Simulation summary

With HSE06, we obtain for a two-dimensional (2D) nanosheet of MoS2 (two layers, parallel, S over a hollow) a theoretical band gap of 1.76 eV.
With PBE, we obtain for RuOs (P-6m2) (1 + 1 superlattice) a theoretical band gap of 0.00 eV.
Calculations on CuPt-ordered AsIn2Sb (R3m, no. 160) with LDA+SOC yield a theoretical band gap of 0.00 eV. In the lab, InAs0.50Sb0.50 (alloy, zinc blende, F-43m) shows a band gap of 0.11 eV (film, 5 K, magneto-infrared transmission).
With HSE06@PBE, we obtain for SeTe7W4 (Pm, no. 6) a theoretical band gap of 1.16 eV.
Calculations on zinc blende GaP with PBEsol yield a theoretical band gap of 1.45 eV. As measured, it has a band gap of 2.26 eV (300 K).
Calculations on O4SnZr (P21/c, no. 14) with HSE06@PBE yield a theoretical band gap of 4.43 eV.
With PBEsol, we obtain for Pb2S2SeSn2Te (Pm, no. 6) (2 + 2 superlattice) a theoretical band gap of 0.44 eV.
With LDA, we obtain for hexagonal Cl3La a theoretical band gap of 3.84 eV. Experimentally, Cl3La (P63/m) has a band gap of 7.0 eV.